Crystal  Space group  Method  Remark  Calculated band gap [eV]  measured
Cu2CdSiTeS3  Pmn2_1  r2SCAN  -  1.02  -
LaNiSi2  Cmcm  PBEsol  -  0.00  -
Co5Ni3Al18  Cm  r2SCAN  -  0.00  -
Tb4CoAg  F-43m  r2SCAN  4f levels left out  0.00  -
HgGa2Se2  R-3m  HSE06  -  1.72  -
Lu2ZrO5  Cmcm  HSE06  -  5.80  -
BaSbTe3  P2_12_12_1  HSE06  -  0.66  -
YSc3O6  Ia-3  r2SCAN+rVV10  -  4.17  -
LiFeP  P4/nmm  r2SCAN+rVV10  -  0.00  -
SrCdF4  I4_1/a  r2SCAN  -  5.01  -
Mg30MnCrO32  P4/mmm  r2SCAN+U  -  1.58  -
BaTiOF4  Pca21  HSE06  -  6.03  -
AgAlGeTe4  I-4  HSE06  -  1.12  -
thortveitite-type scandium pyrosilicate  -  HSE06  -  6.39  -
Nb3W2Mo4  P-3m1  vdW-DF3-opt2  -  0.00  -
bismuth orthotantalate  I4_1/amd  DD-r2SCANH with spin-orbit coupling  -  4.26  BiTaO4 (phase not stated): band gap 2.6 eV
LiMgH3  R3c  HSE06  -  5.14  -
Ga4SnS8  R3m  HSEsol  -  1.51  -
Sb3Se2  C2/m  r2SCAN+rVV10  -  0.00  -
PbSiO3  R-3  HSE06+D3  -  3.29  -
Ba3Sn2O7  I4/mmm  HSE06  -  3.54  -
Mg2GaCr3S8  R-3m  r2SCAN  -  1.84  -
chalcopyrite BeSnAs2  I-42d  DD-RSH-CAM with spin-orbit coupling  -  1.22  -
HgZnSeS  R3m  G0W0 with spin-orbit coupling  -  1.21  -
double perovskite NaLaMgWO6  C2/m  r2SCAN  -  3.56  -
InGa2P3  Cc  r2SCAN+rVV10  -  1.80  -
holmium oxysulfide  P-3m1  HSE06  4f levels left out  4.10  -
rhombohedral YOF  R-3m  HSE06  -  6.64  band gap 7.2 eV (powder)
Mg3NiO4  R-3m  r2SCAN  -  2.97  -
Zr5C3As2  R-3m  r2SCAN  -  0.00  -
ZnBeGe2N4  I-4  r2SCAN  -  2.91  -
Lu6WO12  R-3  HSE06  -  4.28  -